DFT results

Q: What does PET-OMat-S (machine-learned potential) give for NbMoCN (P3m1)?
A: The single-crystal elastic constant C44 is 194.7 GPa, the Voigt-Reuss-Hill Poisson ratio ν_VRH is 0.244, the longitudinal sound velocity vl (polycrystalline) is 8.364 km/s, the speed of sound (shear waves, polycrystal) is 4.864 km/s and the Debye temperature from elastic constants is 725.2 K.

Task: estimate the PET-OMat-S (machine-learned potential) result for Cu2ZnGeS4 (Ama2) (+0.75% biaxial strain in the (100) plane).
Answer: elastic strain energy 0.490 meV/atom and average in-plane stress (tensile positive) 0.547 GPa

Task: estimate the MACE-MPA-0 (machine-learned potential) result for Ti6CSb (R-3).
Answer: shear modulus (VRH average) 57.77 GPa, E_Hill 150.5 GPa, single-crystal elastic constant C11 215.1 GPa, single-crystal elastic constant C12 88.24 GPa, single-crystal elastic constant C13 79.31 GPa and single-crystal elastic constant C33 222.0 GPa

Task: estimate the vdW-DF-cx result for Ti2W2Co2NiPt (Cmmm) (-0.5% biaxial strain in the (001) plane).
Answer: electronic DOS in a window of about ±0.2 eV centered on the Fermi energy 0.959 states/eV per atom

Q: What does r²SCAN give for Sr2Ca2Sb2Te (I4/mmm)?
A: The volume is 39.0 A^3/atom.

Q: What does PBEsol give for MgSnN2 (R-3m)?
A: The conduction-band effective mass is 0.17 m₀.

Q: What does rSCAN give for CdIn2S4 (R-3m) (remark: doubtful: it includes the strain energy of another functional's geometry)?
A: The formation enthalpy is -0.71 eV/atom.

Q: What does r²SCAN give for Fe5Co (P2/m)?
A: The electronic DOS in a window of about ±0.2 eV centered on the Fermi energy is 0.493 states/eV per atom, the spin polarization P close to the Fermi level is -49.03 % and the largest local magnetic moment (spin contribution) is 2.643 Bohr magnetons.

Task: estimate the PBEsol result for half-Heusler URhSb.
Answer: bulk modulus B 134 GPa

Q: What does PBEsol give for CaRhCoP2 (I-4m2)?
A: The volume is 14.5 A^3/atom.

Q: What does r²SCAN give for Rh5Cu2 (Immm) (-1.2% uniaxial strain along [001])?
A: The unit-cell edge length a is 2.686 Å, the unit-cell edge length b is 3.753 Å, the length of lattice vector c is 18.24 Å, the D_calc is 11.59 g/cm³, the average nearest-neighbour interatomic distance is 2.594 Å and the minimum first-shell distance around Rh is 2.591 Å.

Task: estimate the r²SCAN+D3(BJ) result for ordered GaTe0.5S0.5 (P-6m2) (P3m1 order with 0% unlike pairs).
Answer: volume 25.7 A^3/atom

Task: estimate the MACE-MPA-0+D3(BJ) (machine-learned potential) result for C4H12F4O2Se2Sn2 (P-1).
Answer: volume 13.3 A^3/atom

Task: estimate the optB88-vdW result for YSc4GaN6 (P3m1).
Answer: conduction-band effective mass 0.29 m₀

Task: estimate the r²SCAN result for Y4HfAu5 (P4/mmm).
Answer: D_calc 11.32 g/cm³, average nearest-neighbour interatomic distance 3.032 Å, unit-cell edge length a 3.541 Å, length of lattice vector c 17.77 Å and mean distance between the Au site and its first-shell neighbors 3.248 Å

Task: estimate the PET-OMAD-S (machine-learned potential) result for In5AlP5Sb (P3m1).
Answer: formation enthalpy -0.19 eV/atom

Q: What does HSE06+D3(BJ) give for CBr4N2S3 (Pna21) (at 3 GPa)?
A: The volume is 20.1 A^3/atom.

Q: What does r²SCAN+D3(BJ) give for O (P42/mnm) (remark: doubtful)?
A: The unit-cell edge length a is 4.441 Å and the average nearest-neighbour interatomic distance is 1.222 Å.

Task: estimate the vdW-DF result for Mg4HgS5 (R-3m).
Answer: calculated lowest direct band-gap energy E_dir 1.604 eV

Q: What does HSE06 give for Pd2AgCu3 (I4/mmm) (I4/mmm order with 56% unlike pairs)?
A: The electronic DOS in a window of about ±0.4 eV centered on the Fermi energy is 0.177 states/eV per atom.

Q: What does r²SCAN give for V6Ni3Pt (Amm2) (at 8 GPa)?
A: The electronic DOS in a window of about ±0.2 eV centered on the Fermi energy is 0.892 states/eV per atom.

When BaF2 (Fm-3m) at ambient pressure is measured, the volume is 19.86 Å³/atom (diffraction).
Task: estimate the PBEsol result for hexagonal BaF2 (at 8 GPa).
Answer: volume 14.8 A^3/atom

Q: What does r²SCAN give for MnNi4Au (P-1) (on the lattice of MnPd4Au)?
A: The net magnetic moment μ is 0.45 μB per atom.

Task: estimate the r²SCAN result for TiRh2Al5 (Cm).
Answer: electronic DOS in a window of about ±0.2 eV centered on the Fermi energy 0.477 states/eV per atom

Task: estimate the LDA result for AlBi2Se4 (R-3m) (on the lattice of InBi2Se4).
Answer: electronic DOS in a window of about ±0.2 eV centered on the Fermi energy 0.534 states/eV per atom

Q: What does LDA give for ordered MoTaS1.5Te2.5 (P3m1)?
A: The net magnetic moment μ is 0.00 μB per atom.

Q: What does r²SCAN give for Sc4ZrN5 (I4/m) (+1% biaxial strain in the (100) plane, other dimensions held)?
A: The average nearest-neighbour interatomic distance is 2.252 Å, the minimum first-shell distance around N is 2.247 Å and the largest N–ligand distance in the first coordination shell is 2.289 Å.

Q: What does r²SCAN give for Rh2Cu4Al (C2/m)?
A: The electronic DOS in a window of about ±0.2 eV centered on the Fermi energy is 0.379 states/eV per atom.

Q: What does PBEsol give for FeCo3Pt3 (R3m)?
A: The net magnetic moment μ is 1.26 μB per atom.

Q: What does r²SCAN+D3(BJ) give for C10H10Br4 (P21/c) (at 2 GPa) (remark: without LO-TO splitting)?
A: The highest Γ-point phonon frequency is 3205 cm⁻¹.

Q: What does AK13 give for Ga3Al4P6N (R3m)?
A: The mh* (harmonic average over directions) is 0.447 m₀.

Task: estimate the HSE06+D3(BJ) result for C7H12Cl6N6O6 (C2).
Answer: calculated lowest direct band-gap energy E_dir 5.649 eV